DFT results

GGA-PBEsol predicts that the monoclinic FeAs4 (001) surface [C2/m] (9.3 Å thin film) has a density of states within about 0.2 eV of the Fermi level of 0.556 states/eV per atom. HSE gives a bromine-for-fluorine substitution (Br_{F}) in a sheet of CuF3 (1/24 substitution) a calculated widest gap near the Fermi level of 2.017 eV. HSE predicts that a boron-for-carbon substitution (B_{C}) (site 1 of 2) in monoclinic Hf8C3N4 [C2/m] (1/6 substitution) has a density of states within about 0.4 eV of the Fermi level of 0.172 states/eV per atom. GGA-PBEsol gives B1 AlN a volume of 8.3 Å³/atom. In the lab, AlN (P63mc) shows a volume of 10.43 Å³/atom (diffraction).